DFT results

| Crystal | Symmetry | System | Method | Remark | Result | experiment |
|---|---|---|---|---|---|---|
| SnGe₂SeTe₂ | #164 | - | r²SCAN | - | E_form -0.11 eV atom⁻¹ | - |
| MnRePt6Ni | Fmm2 | - | PET-OMat-S (machine-learned potential) | - | bulk modulus 222 GPa | - |
| LiAgHgSnS3Te | Cc | - | PET-OMat-S (machine-learned potential) | - | shear sound speed (polycrystalline) 1.531 km/s; elastic-constant Debye temperature T_D 170.8 K | - |
| hexagonal CdTe | - | +0.8% biaxial strain in the (10-10) plane | MACE-MPA-0+D3(BJ) (machine-learned potential) | - | average volume per atom 35.4 Å^3/atom | unstrained CdTe (F-43m): volume 34.01 Å³/atom (diffraction) |
| CdMnOS | #59 | spins up-down-up-down | OFR2 | - | magnetic moment per atom 0.00 μB/atom | - |
| SiSSe | P21/c | +1% uniaxial strain along [001] | rMS-RPBEl | - | conduction-band effective mass 0.78 mₑ | - |
| CsHg₂AlTe₄ | #23 | - | GGA-PBEsol | - | G_Hill 7.52 GPa; VRH Young's modulus 19.15 GPa; Poisson's ratio (Voigt–Reuss–Hill average) 0.274; longitudinal wave speed c_L in a polycrystal 2.014 km/s; shear sound speed (polycrystalline) 1.123 km/s | - |
| YScGaN₃ | #44 | - | WC | - | calculated lowest direct bandgap 1.528 eV | - |
| Sc₂TiZnN | #123 | -4.5% uniaxial strain along [001] | PBEsol+DMFT | - | maximum PM-phase persistent d-shell moment 0.280 μ_B; largest equal-time local magnetic moment of any d shell 1.611 μ_B; effective mass enhancement 1.162 | - |
| Pd₁₀AlGaAs₂ | #139 | - | optB86b-vdW | doubtful: it includes the strain energy of another functional's geometry | E_form -0.51 eV atom⁻¹ | - |
| CaIn₂Bi₂ | #194 | - | GGA-PBEsol | - | G_Hill 17.49 GPa; VRH Young's modulus 45.14 GPa; elastic constant C11 61.60 GPa; elastic constant C12 24.52 GPa; elastic constant C13 24.16 GPa; elastic constant C33 55.05 GPa | - |
| CdO | P63mc | - | vdW-DF3-opt2 | - | average volume per atom 16.6 Å^3/atom | CdO (Fm-3m): volume 12.95 Å³/atom (diffraction) |
| ZrSeTe | #11 | at 2 GPa | r²SCAN+D3(BJ) | - | mean density of states in a window of roughly ±0.2 eV centred on E_F 0.141 states/eV per atom | - |
| ZnS | P63mc | +3% biaxial strain in the (0001) plane | PET-OMat-S (machine-learned potential) | - | average volume per atom 21.1 Å^3/atom | unstrained ZnS (8-layer polytype, P63mc): volume 19.71 Å³/atom (diffraction) |
| MoCo₃ | #187 | - | HSE | doubtful: it includes the strain energy of another functional's geometry | E_form 0.32 eV atom⁻¹ | MoCo3 (P63/mmc): formation enthalpy -21.2 kJ/mol (298 K, solid-electrolyte emf data) |
| ordered Cd₀.₅Hg₀.₅Se | #123 | at 1 GPa | HSE | - | calculated band-gap energy 0.00 eV | - |
| Rb₃MnO₄ | #121 | at 1 GPa | HSE | - | cell length a 6.742 Å; c-axis lattice parameter 7.224 Å; calculated density 3.796 g/cc; average distance from each atom to its closest neighbor 2.108 Å; distance from rubidium to the closest atom in its first coordination shell 2.718 Å; longest Rb–X distance (X = first-shell neighbor) 2.987 Å | - |
| In2ScBN4 | R3m | - | GGA-PBEsol | - | calculated band-gap energy 0.76 eV | - |
| GeSiO₃ | #221 | on the lattice of GeTiO3 | GW (G0W0@PBE) | - | calculated lowest direct bandgap 3.128 eV; median optical transition energy 6.184 eV | - |
| CeYCu₄In₂ | #123 | - | GGA-PBEsol | - | E_form -0.28 eV atom⁻¹ | - |
| Nb5B6 | Cmmm | -1.6% biaxial strain in the (100) plane | GGA-PBEsol | - | calculated band-gap energy 0.00 eV | - |
| NbN | Fm-3m | at 1.5 GPa | PET-MAD-S 1.6 (machine-learned potential) | - | average volume per atom 10.7 Å^3/atom | NbN (Fm-3m) at ambient pressure: volume 10.47 Å³/atom (diffraction) |
| Li₂CdSiTe₄ | #121 | -1.5% uniaxial strain along [001] | PET-OMat-S (machine-learned potential) | - | average volume per atom 31.0 Å^3/atom | - |
| Mg₅Sn₂ | #12 | - | GGA-PBEsol | - | calculated density 3.790 g/cc; average distance from each atom to its closest neighbor 3.093 Å; cell length a 10.07 Å; length of lattice vector b 4.377 Å; c-axis lattice parameter 7.170 Å; ∠(a, c) of the conventional cell 95.67 deg | - |
| Cu₂Cr₃VS₈ | #166 | - | HSE | - | mean density of states in a window of roughly ±0.4 eV centred on E_F 0.231 states/eV per atom; electron spin polarization in an energy window around E_F 51.88 %; highest spin moment of any atom 2.955 μ_B | - |
| Co₂CuIn₂ | #139 | -1.2% uniaxial strain along [100] | GGA-PBEsol | - | mean density of states in a window of roughly ±0.2 eV centred on E_F 0.860 states/eV per atom; electron spin polarization in an energy window around E_F -62.60 %; highest spin moment of any atom 1.492 μ_B; total energy per atom referenced to zero strain 0.248 meV per atom; uniaxial normal stress (compression negative) -0.499 GPa | - |
| ScMnNi4 | F-43m | - | LDA | - | magnetic moment per atom 0.87 μB/atom | - |
| Pb₄SnSe₂Te₃ | #166 | +0.75% biaxial strain in the (0001) plane | HSE | - | calculated band-gap energy 0.65 eV | - |
| LuHI2 | P63/mmc | +1.6% uniaxial strain along [11-20], other dimensions held | HSE06+D3 | doubtful: the cell may not be fully relaxed | uniaxial normal stress (compression negative) 1.217 GPa | - |
| MgHg₂Be₂S₅ | #119 | - | r²SCAN | - | hole effective mass (harmonic mean over directions) 0.498 mₑ | - |
| WMnFeGa | #111 | - | AM05 | - | E_form -0.14 eV atom⁻¹ | - |
| Ti3Pt2NiSi3 | P3m1 | +2% uniaxial strain along [11-20], other dimensions held | r²SCAN | doubtful | conduction-band effective mass 2.07 mₑ | - |